Calculated properties

Within r2SCAN+rVV10, LaCeSe3 (Pnma) is found to have a magnetization M of 0.00 μ_B/atom. Y8CuAg2 (C2/m) was studied in r2SCAN meta-GGA, where its magnetization M equals 0.06 μ_B/atom. Within r2SCAN meta-GGA, Ba8RhPd2In (P2/m) is found to have a magnetization M of 0.06 μ_B/atom. Ce8CoGa3 (P63mc) was studied in r2SCAN meta-GGA, where its magnetization M equals 0.62 μ_B/atom. Within r2SCAN+U, Cs2KNp2O7 (P-1) is found to have a magnetization M of 0.00 μ_B/atom. Y4SbAs2 (Cmcm) was studied in r2SCAN+rVV10, where its magnetization M equals 0.00 μ_B/atom. In the lab, Li2CuO2 (Immm) shows a saturation moment per atom of 0.198 μB (single crystal, in a saturating field, 1.45 K, pulsed-field magnetization to 60 T). Within r2SCAN meta-GGA, Li2CuO2 (Immm) is found to have a magnetization M of 0.00 μ_B/atom. Y3SiO (Pnma) was studied in r2SCAN meta-GGA, where its magnetization M equals 0.20 μ_B/atom. K2BaZn3F12 (R-3m) was studied in r2SCAN meta-GGA, where its magnetization M equals 0.11 μ_B/atom. LaCoGaN (P4/nmm) was studied in r2SCAN meta-GGA, where its magnetization M equals 0.00 μ_B/atom. Na2AgOsCl8 (P2/m) was studied in r2SCAN+rVV10, where its magnetization M equals 0.00 μ_B/atom. Within r2SCAN meta-GGA, Pa2NHSe2 (Ibam) is found to have a magnetization M of 0.33 μ_B/atom.